## LiAgSO₄ (space group I4̄, #82)
MACE-MPA-0 (machine-learned potential) results
lowest optical phonon at the zone centre (negative if imaginary): 68.69 cm⁻¹

## FeSi2 (space group Fm-3m), +3.6% biaxial strain in the (001) plane, other dimensions held
WC results
remark: doubtful: differences from other cells or methods may come from unequal k-meshes, smearings or other settings
lowest optical phonon at the zone centre (negative if imaginary): 255.3 cm⁻¹

## TiGe₂O₆ (space group P3̄1m, #162), lattice parameters set to ZrGe₂O₆ values
r2SCAN+D3(BJ) results
lowest optical phonon at the zone centre (negative if imaginary): -134.3 cm⁻¹
mean electronic relative permittivity: 5.703
long-wavelength refractive index (mean over directions): 2.388
birefringence (extraordinary less ordinary index): 0.186

## ordered Sr₀.₅Ca₀.₅PdGa (space group P3̄m1, #164), lattice parameters set to SrCaAu₂Ga₂ values
MACE-MPA-0 (machine-learned potential) results
lowest optical phonon at the zone centre (negative if imaginary): 58.56 cm⁻¹

## ordered In₀.₈Ga₀.₂N (space group R3̄m, #166)
r2SCAN results
lowest optical phonon at the zone centre (negative if imaginary): 72.82 cm⁻¹

## MgLa₂Y (space group P4mm, #99), biaxial ε∥ = -0.8%, (001) plane
PBEsol results
lowest optical phonon at the zone centre (negative if imaginary): 66.93 cm⁻¹

## ZrPd (space group P4/nmm, #129)
EAM (force field) results
remark: doubtful: it relaxed to a cell whose proportions differ from the given one's by over 8%
lowest optical phonon at the zone centre (negative if imaginary): 120.5 cm⁻¹

## GaAl3N3P (space group Cm), +3% biaxial strain in the (010) plane, other dimensions held
PET-MAD-S 1.6 (machine-learned potential) results
lowest optical phonon at the zone centre (negative if imaginary): 148.7 cm⁻¹

## FrK2F3 (space group P-3m1)
PBEsol results
lowest optical phonon at the zone centre (negative if imaginary): 50.56 cm⁻¹
mean electronic relative permittivity: 2.303
long-wavelength refractive index (mean over directions): 1.518
birefringence (extraordinary less ordinary index): -0.036

## ScGaAlN₃ (space group Imm2, #44)
r2SCAN results
lowest optical phonon at the zone centre (negative if imaginary): 142.6 cm⁻¹

## InHCl (space group I4/mmm, #139), 6 GPa
LDA results
lowest optical phonon at the zone centre (negative if imaginary): 42.76 cm⁻¹

## BeMgGe2As4 (space group I-42m)
PET-OMAD-S (machine-learned potential) results
lowest optical phonon at the zone centre (negative if imaginary): 72.62 cm⁻¹

## CsZnAs (space group P6₃/mmc, #194)
PET-OMat-S (machine-learned potential) results
lowest optical phonon at the zone centre (negative if imaginary): 33.92 cm⁻¹

## Sc₄Co (space group I4/m, #87), +1% (100) biaxial strain, out-of-plane dimension fixed
MACE-MPA-0 (machine-learned potential) results
lowest optical phonon at the zone centre (negative if imaginary): 95.20 cm⁻¹

## BaHgSe₂ (space group Amm2, #38), [100] axis strained uniaxially by +2%
r2SCAN results
lowest optical phonon at the zone centre (negative if imaginary): 24.59 cm⁻¹
mean electronic relative permittivity: 6.753
long-wavelength refractive index (mean over directions): 2.599

## SrMgBeN2 (space group I4mm)
r2SCAN results
lowest optical phonon at the zone centre (negative if imaginary): -216.1 cm⁻¹

## Rh5Al3 (space group Cmmm)
PET-OMat-S (machine-learned potential) results
lowest optical phonon at the zone centre (negative if imaginary): -48.13 cm⁻¹

## half-Heusler TaFeSb
r2SCAN results
lowest optical phonon at the zone centre (negative if imaginary): 181.9 cm⁻¹
mean lattice thermal conductivity at 300 K: 30.84 W/(m K)
mean lattice thermal conductivity at 300 K with a single isotope of each element: 31.14 W/(m K)
experiment: thermal conductivity 8.8 W/(m K) (polycrystal, 295 K, laser flash)

## VSe (space group P6̄m2, #187)
PBEsol results
lowest optical phonon at the zone centre (negative if imaginary): 304.1 cm⁻¹
resistivity from phonons at 300 K (in the basal plane): 23.49 μΩ cm
resistivity from phonons at 300 K (along c): 12.93 μΩ cm
electron-phonon coupling constant λ: 0.245
electrons' mean free path at 300 K: 5.758 nm

## L12 CrPd₃ (space group Pm3̄m, #221), [110], [001] shear strain component = +6.75%
HSE06 results
remark: not the ground state
lowest optical phonon at the zone centre (negative if imaginary): 121.0 cm⁻¹

## Nb₃IrNi₂ (space group P4/mmm, #123)
PBEsol results
lowest optical phonon at the zone centre (negative if imaginary): 81.96 cm⁻¹

## TaPt (space group P4/mmm)
PET-OMat-S (machine-learned potential) results
lowest optical phonon at the zone centre (negative if imaginary): 113.6 cm⁻¹

## ordered Cd₀.₆Hg₀.₄Se (space group I4̄m2, #119), +2% strain along [100], no Poisson relaxation
PBEsol results
lowest optical phonon at the zone centre (negative if imaginary): 22.45 cm⁻¹

## cubic perovskite RbTaO₃, lattice parameters set to KTaO₃ values
PBEsol results
remark: doubtful: two programs disagree under PBEsol
lowest optical phonon at the zone centre (negative if imaginary): 83.60 cm⁻¹

## TaRhIrAl (space group Pmmm)
r2SCAN results
lowest optical phonon at the zone centre (negative if imaginary): -49.67 cm⁻¹

## Hg3ZnTe4 (space group I-42m)
Stillinger-Weber (force field) results
lowest optical phonon at the zone centre (negative if imaginary): 56.49 cm⁻¹

## CaMg5As4 (space group P-3m1), -3% biaxial strain in the (10-10) plane
HSE06 results
lowest optical phonon at the zone centre (negative if imaginary): 68.28 cm⁻¹

## Ga₂AlP₃ (space group I4̄m2, #119), 4.5 GPa
r2SCAN results
lowest optical phonon at the zone centre (negative if imaginary): 102.9 cm⁻¹
mean lattice thermal conductivity at 300 K: 58.30 W/(m K)
lattice thermal conductivity across the c axis at 300 K: 62.15 W/(m K)
mean lattice thermal conductivity at 300 K with a single isotope of each element: 60.13 W/(m K)

## ZrWAg (space group P4/nmm)
PBEsol results
lowest optical phonon at the zone centre (negative if imaginary): 84.28 cm⁻¹
resistivity from phonons at 300 K (in the basal plane): 19.16 μΩ cm
resistivity from phonons at 300 K (along c): 24.98 μΩ cm
electron-phonon coupling constant λ: 0.360
electrons' mean free path at 300 K: 7.598 nm

## TaZr₂TiN₄ (space group Pmm2, #25)
PBEsol results
lowest optical phonon at the zone centre (negative if imaginary): 155.9 cm⁻¹
electron-phonon coupling constant λ: 0.437
electrons' mean free path at 300 K: 6.466 nm

## LaAg₂Sn₂ (space group I4/mmm, #139)
PBEsol results
lowest optical phonon at the zone centre (negative if imaginary): 15.16 cm⁻¹

## Nb2WZn (space group P4/mmm)
PBEsol results
lowest optical phonon at the zone centre (negative if imaginary): 147.7 cm⁻¹